Computed values

BaCu3Ga4 [P4/mmm]
functional: RPBE
average volume per atom: 20.3 Å^3/atom

wurtzite CdSe [P6<sub>3</sub>mc], +1.5% uniaxial strain along [11-20]
functional: Stillinger-Weber (force field)
average volume per atom: 27.9 Å^3/atom
observed: unstrained CdSe (P63mc): volume = 28.05 Å³/atom (diffraction)

TaW [Cmmm], -3.6% biaxial strain in the (100) plane
functional: EAM (force field)
average volume per atom: 16.3 Å^3/atom

calcite LuBO<sub>3</sub> [R-3c]
functional: AM05
average volume per atom: 11.3 Å^3/atom
observed: volume = 11.31 Å³/atom (diffraction)

Ni<sub>3</sub>Ga [Pm-3m]
functional: SevenNet-0 (machine-learned potential)
average volume per atom: 11.4 Å^3/atom

Cd<sub>2</sub>Mg<sub>2</sub>S<sub>3</sub>Te [Pmmm]
functional: AM05
average volume per atom: 21.1 Å^3/atom

ScSi<sub>2</sub>NbO<sub>8</sub> [I-4m2]
functional: LAK
average volume per atom: 10.6 Å^3/atom

zinc-blende SiGe [F-43m]
functional: LDA
average volume per atom: 20.9 Å^3/atom

Ga<sub>4</sub>AlPAs<sub>4</sub> [Cm], +2.25% biaxial strain in the (001) plane
functional: GGA-PBEsol
average volume per atom: 22.8 Å^3/atom

AgInGa2 [C2/m]
functional: PET-OMAD-S (machine-learned potential)
average volume per atom: 19.3 Å^3/atom

YHg [Pm-3m], -2% biaxial strain in the (001) plane
functional: PET-OMat-S (machine-learned potential)
average volume per atom: 25.5 Å^3/atom
observed: unstrained YHg (Pm-3m): volume = 24.96 Å³/atom (diffraction)

Ag2Co2Si2O7 [Ama2]
functional: PBE+U
average volume per atom: 13.3 Å^3/atom

Si5Ge7 [Cm], at 1 GPa
functional: GGA-PBEsol
average volume per atom: 21.4 Å^3/atom

SnSi<sub>2</sub>GeO<sub>8</sub> [P1]
functional: CHGNet 0.3.0+D3(BJ) (machine-learned potential)
average volume per atom: 14.1 Å^3/atom

ordered W<sub>0.5</sub>Mo<sub>0.5</sub>Pt [Pmm2]
functional: EAM (force field)
average volume per atom: 16.4 Å^3/atom

Sc<sub>2</sub>GeSiO<sub>7</sub> [Cm]
functional: MACE-MPA-0+D3(BJ) (machine-learned potential)
average volume per atom: 12.1 Å^3/atom

Ga2NAs [P-4m2]
functional: GGA-PBE
average volume per atom: 17.2 Å^3/atom

Ag<sub>2</sub>PbO<sub>2</sub> [C2/c], -3% uniaxial strain along [100]
functional: GGA-PBE
average volume per atom: 18.5 Å^3/atom
observed: unstrained Ag2PbO2 (C2/c): volume = 17.30 Å³/atom (diffraction)

ZnSnN2 [P-6m2]
functional: r2SCAN+D3(BJ)-ATM
average volume per atom: 14.6 Å^3/atom

NbN [Fm-3m]
functional: r²SCAN
average volume per atom: 10.7 Å^3/atom
observed: volume = 10.47 Å³/atom (diffraction)

ordered Ge<sub>0.5</sub>Si<sub>0.5</sub>C [P3m1], +1% biaxial strain in the (0001) plane
functional: GGA-PBEsol
average volume per atom: 11.3 Å^3/atom

LaC6 [Pm-3m]
functional: GGA-PBEsol
average volume per atom: 9.5 Å^3/atom

ordered CdSe<sub>0.25</sub>Te<sub>0.75</sub> [Cm], +2.4% biaxial strain in the (100) plane
functional: GGA-PBE
average volume per atom: 35.3 Å^3/atom

K<sub>3</sub>NaLi<sub>4</sub>S<sub>4</sub> [P-43m]
functional: LDA
average volume per atom: 22.9 Å^3/atom

paraelectric LiNbO<sub>3</sub>, +1% biaxial strain in the (11-20) plane
functional: GGA-PBE
average volume per atom: 11.0 Å^3/atom
observed: unstrained LiNbO3 (R-3c): volume = 10.29 Å³/atom (diffraction)

KMnHf<sub>2</sub>F<sub>11</sub> [P-1]
functional: PBE+U
average volume per atom: 15.8 Å^3/atom

LiCuClBr [P3m1]
functional: r²SCAN
average volume per atom: 21.5 Å^3/atom

TaSiC<sub>2</sub> [P3m1], P3m1 order with 12% unlike pairs
functional: PET-OMat-S (machine-learned potential)
average volume per atom: 12.4 Å^3/atom

MgCdSn2O6 [R3], at 10 GPa
functional: SevenNet-l3i5 (machine-learned potential)
average volume per atom: 11.8 Å^3/atom

Fe<sub>2</sub>Co<sub>3</sub>PtNi<sub>2</sub> [Pmmm], -3% biaxial strain in the (001) plane
functional: EAM (force field)
average volume per atom: 11.2 Å^3/atom

rock-salt InP [Fm-3m]
functional: GGA-PBEsol
average volume per atom: 20.3 Å^3/atom
observed: InP (F-43m): volume = 25.41 Å³/atom (diffraction)

Y2Ni3PCl [R3m], +1% uniaxial strain along [0001]
functional: MACE-MPA-0 (machine-learned potential)
remark: doubtful: it relaxed to a cell whose proportions differ from the given one's by over 8%
average volume per atom: 17.9 Å^3/atom